First-principles data

monoclinic YSc₆N₇ in C2/m | GGA-PBEsol | minimum first-shell coordination distance d_min of Y: 2.328 Å | longest Y bond length in the first coordination shell: 2.334 Å
AlSiGeTaO8 in I-4m2, +0.5% biaxial strain in the (001) plane | PET-OMat-S (machine-learned potential) | V/N: 10 Å3/atom
corundum-type Ga₂O₃, (0001)-plane biaxial strain: -3% | GGA-PBEsol | V/N: 9 Å3/atom [observed: unstrained Ga2O3 (C2/m): volume = 10.44 Å³/atom (273 K, diffraction)]
Mo4S3Te5 in Pm, +3% biaxial strain in the (001) plane, other dimensions held | vdW-DF-cx | average DOS within approximately ±0.4 eV of the Fermi level: 0.412 states/eV per atom